When FeTiSbO6 (space group P42nm, no. 102) is calculated with r²SCAN+U, the total magnetic moment per atom is 0.00 μB/atom. We ran r²SCAN on NaSi2N3 (space group Cmc21) and found that its lattice contribution to the thermal conductivity at 300 K, maximized over direction (Boltzmann equation, r2SCAN functional) is 42.20 W/m-K and its r2SCAN gain in phonon thermal conductivity at 300 K with all elements monoisotopic is 0.56 %. When pyrite-type ZnSe2 (space group Pa-3) is calculated with HSEsol, the ΔEf is -0.47 eV/atom. When RaSrDy4O8 (space group Pmc21, no. 26) is calculated with PBE0 (remark: 4f moments left out), the total magnetic moment per atom is 0.00 μB/atom. We ran r²SCAN on Cu2MnTe3 (space group P21/m) and found that its ⟨ε2^inter⟩ (λ = 800–2500 nm) is 15.0, its ⟨σ_abs⟩/V over the 700–1350 nm band for a small sphere in H₂O is 11.7 μm² per μm³ and its ⟨σ_abs⟩/V over the 400–700 nm band for a small sphere in H₂O is 15.8 μm² per μm³. We ran r²SCAN on the (112) surface of Mo7Tc (space group P4/mmm) and found that its specific surface energy is 2.97 J/m². When MnCo3Ge2 (space group Pmma, no. 51) is calculated with r²SCAN, the maximum atomic magnetic moment μ_max is 3.48 μ_B, the net magnetization is 0.49 T, the magnitude of the spin polarisation P at the Fermi energy is 19 % and the energy gain of the FM state over the most stable alternative spin configuration is -9 meV per magnetic atom. When chalcopyrite InGaP2 is calculated with r²SCAN with the gap of HSE06, with independent particles, the largest principal refractive index at 1550 nm is 3.06. We ran r²SCAN on the LiAg3O4(211) surface (space group P-43n, no. 218) and found that its specific surface energy is 0.87 J/m². When Ti10Ga3Sb3 (space group Fmm2, no. 42) is calculated with r²SCAN, the ρ_calc is 6.32 g/cm³, the decomposition energy (negative if stable) is 3 meV per atom, the cohesive energy is 4.52 eV/atom and the DOS at EF is 0.58 per eV per atom. When Ga3AlO6 (space group P-1) is calculated with an independent-particle absorption spectrum (r²SCAN, shifted to HSE06's gap), the computed absorption onset offset E_onset − Eg is 0.10 eV, the Δn(589 nm) is 0.016 and the real part of the complex refractive index at 589 nm is 1.84. We ran r²SCAN on Lu3Ga5O12 garnet and found that its electron density-of-states effective mass is 0.32 m_0, its m*_DOS,h is 9.62 m_0, its minimum energy separation to the next conduction band for states near the CBM is 1.52 eV, its lightest principal electron mass is 0.33 m_0, its heaviest principal electron mass is 0.33 m_0 and its magnitude of the exchange splitting of the conduction band edge is 0.00 eV. When Cs2Al2As2O7 (space group Imm2, no. 44) is calculated with BSE on r²SCAN, the oxygen K-edge XANES linear dichroic signal is 1.36 Mb and the BSE core-exciton binding energy of the first O K-edge peak is 2.1 eV. We ran Boltzmann equation in r²SCAN+rVV10 on 2H-GaS and found that its proportion of κL due to wave-like phonon tunnelling at 300 K (Boltzmann equation, r2SCAN) is 0.16 %, its r2SCAN Boltzmann-transport lattice thermal conductivity anisotropy (highest/lowest direction) at 300 K is 13.24, its worst-direction phonon thermal conductivity kph at 300 K (Boltzmann transport, r2SCAN) is 3.06 W/m-K, its average phonon broadening relative to mode frequency at 300 K from the BTE with the r2SCAN functional is 0.47 % and its directionally averaged lattice thermal conductivity κL at 300 K from the r2SCAN phonon BTE is 27.99 W/m-K. When it is measured, the thermal conductivity is 10 W/(m K) (single crystal, in the basal plane, 295 K, steady-state heat flow). We ran r²SCAN on layered perovskite Sr2RuO4 (space group I4/mmm) and found that its ΔEf is -2.36 eV/atom. We ran r²SCAN+rVV10 on CuMn3Br8 (space group C2/m, no. 12) and found that its ρ_calc is 4.65 g/cm³, its decomposition energy (negative if stable) is 21 meV per atom and its cohesive energy is 3.18 eV/atom. We ran r²SCAN on the (01-15) surface of MgTi3Co4 (space group R-3m) and found that its specific surface energy is 2.42 J/m². When Ca2ZnGe3 (space group P6/mmm, no. 191) is calculated with r²SCAN, the ρ_calc is 4.55 g/cm³, the decomposition energy (negative if stable) is 73 meV per atom, the cohesive energy is 3.40 eV/atom and the DOS at EF is 0.34 per eV per atom. When MgCr2O4 (space group Fd-3m) is calculated with r²SCAN+U, with HSE06's ε∞, the εs is 8.7. When it is measured, the static permittivity is 10 (spinel). When alpha-LiFeO2-type LiInO2 is calculated with r²SCAN, the ΔEf is -1.95 eV/atom. We ran r²SCANh, of the electrons alone, at long wavelengths on alpha-SrSiO3 (space group C2/c, no. 15) and found that its birefringence is 0.034 and its refractive index (RI) is 1.604. Experimentally, it has a refractive index of 1.599 (at 589 nm, middle principal value). We ran r²SCAN on RbAlP (space group P63/mmc, no. 194) and found that its volume per atom is 31.4 Å3/atom. We ran PBEsol, with the gap widened to HSE06's on InGeO3 (space group P-31m, no. 162) and found that its electronic dielectric constant with a scissor shift to the HSE06 band gap is 3.8 and its static dielectric constant ε0 with a scissor correction to the HSE06 gap is 9.2. We ran r²SCAN+rVV10 on Mg3SeS2 (space group P-3m1, no. 164) and found that its ΔEf is -1.61 eV/atom. When Gd2Si2O7 (space group P21/c) is calculated with time-dependent r²SCAN, the position of the main maximum of −Im(1/ε) in TD-DFT is 34.6 eV. When La2PbHO (space group I-4m2, no. 119) is calculated with r²SCAN+rVV10, the computed energy band gap is 0.00 eV. When Rb6AlSb3 (space group P21/m) is calculated with PBEsol, with the gap widened to HSE06's, the electronic dielectric constant with a scissor shift to the HSE06 band gap is 6.4 and the static dielectric constant ε0 with a scissor correction to the HSE06 gap is 12.7. We ran r²SCAN+U on Ni3MnO6 (space group Cmmm, no. 65) and found that its maximum atomic magnetic moment μ_max is 3.41 μ_B, its net magnetization is 0.61 T, its magnitude of the spin polarisation P at the Fermi energy is 100 % and its energy gain of the FM state over the most stable alternative spin configuration is 35 meV per magnetic atom. We ran r²SCAN on FeZrF6 (space group R-3) and found that its volume per atom is 15.5 Å3/atom. We ran PBEsol on YNi2B2C (space group I4/mmm, no. 139) and found that its ΔEf is -0.56 eV/atom. When the CaCo2P2(001) surface (space group I4/mmm, no. 139) is calculated with r²SCAN, the specific surface energy is 1.07 J/m². When As4Te3Se3 (space group R3m, no. 160) is calculated with r²SCAN+D4, the volume per atom is 25.8 Å3/atom.